Task: estimate the EAM (force field) result for Ag4Co (space group Ibam, #72) (+1.5% uniaxial strain along [100]).
Answer: atomic volume 16.7 A^3/atom

Q: What does r²SCAN give for Nb5WCo4 (space group P4/mmm) (+1.5% uniaxial strain along [001])?
A: The mean strain normal to the load axis is -0.451 %.

Task: estimate the PBEsol result for BaYAgSe3 (space group Cmcm, #63) (+2% biaxial strain in the (001) plane, other dimensions held).
Answer: energy relative to the unstrained structure 6.875 meV atom⁻¹ and mean in-plane stress σ∥ (positive = tensile) 2.195 GPa

Q: What does PBEsol give for uranium(V,VI) oxide (space group Cmmm, #65)?
A: The net magnetic moment μ is 0.18 μB/atom.

Task: estimate the r²SCAN result for LaSc2Si4 (space group Immm, #71) (-1.5% biaxial strain in the (001) plane).
Answer: mean density of states in a window of roughly ±0.2 eV centred on EF 0.406 states/eV per atom, energy relative to the unstrained structure 6.502 meV atom⁻¹ and mean in-plane stress σ∥ (positive = tensile) -3.589 GPa

Q: What does SCAN+rVV10 give for Sr2TaNbO7 (space group Amm2, #38) (remark: doubtful: it includes the strain energy of another functional's geometry)?
A: The enthalpy of formation is -3.35 eV atom⁻¹.

Q: What does PET-MAD-S 1.6 (machine-learned potential) give for Ba2Ag3Se2S2 (space group I4/mmm)?
A: The C44 is 16.48 GPa, the Voigt-Reuss-Hill Poisson ratio ν_VRH is 0.305, the longitudinal acoustic velocity (polycrystalline average) is 3.442 km s⁻¹, the transverse elastic wave velocity in the polycrystal is 1.822 km s⁻¹ and the Debye temperature (elastic) is 206.4 K.

Q: What does LAK give for caesium lead iodide (space group Cmcm, #63) (remark: doubtful)?
A: The directionally averaged hole effective mass (harmonic mean) is 0.675 m_e.

Task: estimate the SevenNet-0+D3(BJ) (machine-learned potential) result for C4H16B5NO11 (space group P1) (+0.75% biaxial strain in the (001) plane).
Answer: atomic volume 9.4 A^3/atom
When unstrained C4H16B5NO11 (P1) is measured, the volume is 9.50 Å³/atom (120 K, diffraction).

Q: What does optPBE-vdW give for Co2Pt3Ni2 (space group Cm, #8)?
A: The mean density of states in a window of roughly ±0.2 eV centred on EF is 1.261 states/eV per atom, the spin polarization near EF is -57.03 % and the largest local magnetic moment (spin contribution) is 1.866 μB.

Q: What does r²SCAN give for Fe5Ga7 (space group I4mm, #107)?
A: The computed band-gap energy is 0.00 eV.

Task: estimate the PBEsol result for silver aluminum ditelluride (space group Pna2_1, #33).
Answer: lowest zone-center optical phonon frequency (negative if imaginary) 29.98 cm⁻¹

Q: What does HSE06 give for Pb2ScBiO6 (space group Fm-3m, #225)?
A: The computed band-gap energy is 3.58 eV.

Q: What does rSCAN give for TiWNiAl5 (space group P2, #3) (+3% uniaxial strain along [010])?
A: The mean density of states in a window of roughly ±0.2 eV centred on EF is 0.603 states/eV per atom.

Q: What does mBEEF give for Hf3Ni4Zn2 (space group C2/m) (remark: doubtful: it includes the strain energy of another functional's geometry)?
A: The enthalpy of formation is -0.41 eV atom⁻¹.

Q: What does mBJ give for Ga5NPAs3 (space group Imm2, #44)?
A: The directionally averaged hole effective mass (harmonic mean) is 0.224 m_e.

Task: estimate the r²SCAN+rVV10 result for Co3AgAl4 (space group P3m1) (on the lattice of Co3CuAl4).
Answer: B0 167 GPa

Task: estimate the MACE-MPA-0 (machine-learned potential) result for Cu3Ag6In2 (space group C2/m, #12).
Answer: enthalpy of formation 0.04 eV atom⁻¹

Q: What does r²SCAN give for Ba3Tl2P4 (space group C2/c, #15)?
A: The me* is 0.34 m_e.

Q: What does PBEsol give for Mo6C5 (space group C2/m, #12) (remark: without LO-TO splitting)?
A: The ω_max(Γ) is 768 cm⁻¹.

Q: What does WC give for Y2InGaC2O2 (space group P3m1)?
A: The me* is 0.65 m_e.

Task: estimate the r²SCAN result for VNb2Mn3 (space group I4/mmm, #139).
Answer: enthalpy of formation 0.00 eV atom⁻¹

Q: What does LDA give for zinc aluminate (space group Cmcm, #63) (remark: doubtful: it includes the strain energy of another functional's geometry)?
A: The enthalpy of formation is -2.95 eV atom⁻¹.
Experimentally, ZnAl2O4 (gahnite, Fd-3m) has a formation enthalpy of -493.6 kcal/mol (298 K).

Q: What does HSE06 give for LaTlInYSe4 (space group P2/m, #10)?
A: The computed band-gap energy is 1.47 eV.